Within r2SCAN, tetragonal TiNi₂B₂C in I4/mmm is found to have a maximum on-site magnetic moment of 0.22 μB, a magnetic polarization J of 0.12 T, an absolute DOS spin polarization at EF of 2 % and a lowest energy among non-FM spin configurations, referenced to FM of 1 meV per magnetic atom.
tetragonal MnCN₂ in I4̄2d was studied in r2SCAN, where its maximum on-site magnetic moment equals 3.92 μB, its magnetic polarization J equals 0.00 T and its lowest energy among non-FM spin configurations, referenced to FM equals -119 meV per magnetic atom.
tetragonal NiRuAs in P4/nmm was studied in PBE, where its maximum on-site magnetic moment equals 0.50 μB, its magnetic polarization J equals 0.23 T, its absolute DOS spin polarization at EF equals 69 % and its lowest energy among non-FM spin configurations, referenced to FM equals 13 meV per magnetic atom.
In experiments on LiMnAs (P4/nmm), the ordered moment is 3.72 μB (for Mn, at 1.6 K, by neutron diffraction, on a powder). tetragonal LiMnAs in P4/nmm was studied in PBE, where its maximum on-site magnetic moment equals 3.54 μB, its magnetic polarization J equals 0.00 T and its lowest energy among non-FM spin configurations, referenced to FM equals -468.1 meV per magnetic atom.
Within PBE, hexagonal Zr₃VSb₅ in P6₃/mcm is found to have a maximum on-site magnetic moment of 1.72 μB, a magnetic polarization J of 0.00 T, an absolute DOS spin polarization at EF of 0.0 % and a lowest energy among non-FM spin configurations, referenced to FM of -76.2 meV per magnetic atom.
In experiments on MnO2 (P42/mnm), the ordered moment is 2.34 μB (for Mn). orthorhombic MnO₂ in Pbcn was studied in r2SCAN, where its maximum on-site magnetic moment equals 2.37 μB, its magnetic polarization J equals 0.00 T and its lowest energy among non-FM spin configurations, referenced to FM equals -47 meV per magnetic atom.
Within r2SCAN, orthorhombic La₂MnAs₂Se in Pmmn is found to have a maximum on-site magnetic moment of 4.01 μB, a magnetic polarization J of 0.00 T and a lowest energy among non-FM spin configurations, referenced to FM of -361 meV per magnetic atom.
monoclinic BeCrF₄ in C2/c was studied in r²SCAN+U+rVV10 (remark: the magnetic order is undecided), where its maximum on-site magnetic moment equals 3.06 μB, its magnetic polarization J equals 0.62 T and its lowest energy among non-FM spin configurations, referenced to FM equals 0.0 meV per magnetic atom.
Within r²SCAN+U, orthorhombic LiTl₉Mn₃F₂₄ in Pmm2 is found to have a maximum on-site magnetic moment of 4.14 μB, a magnetic polarization J of 0.00 T and a lowest energy among non-FM spin configurations, referenced to FM of -21 meV per magnetic atom.
spinel AlV₂O₄ in Fd3̄m was studied in PBE, where its maximum on-site magnetic moment equals 1.63 μB, its magnetic polarization J equals 0.00 T, its absolute DOS spin polarization at EF equals 0.0 % and its lowest energy among non-FM spin configurations, referenced to FM equals -254 meV per magnetic atom.
Cr2O5 in C2/c was studied in r2SCAN, where its maximum on-site magnetic moment equals 1.64 μB, its magnetic polarization J equals 0.00 T, its absolute DOS spin polarization at EF equals 0.0 % and its lowest energy among non-FM spin configurations, referenced to FM equals -8.1 meV per magnetic atom.
Within r2SCAN, tetragonal Fe₅B₃ in I4/mcm is found to have a maximum on-site magnetic moment of 2.42 μB, a magnetic polarization J of 1.88 T, an absolute DOS spin polarization at EF of 21 % and a lowest energy among non-FM spin configurations, referenced to FM of 103 meV per magnetic atom.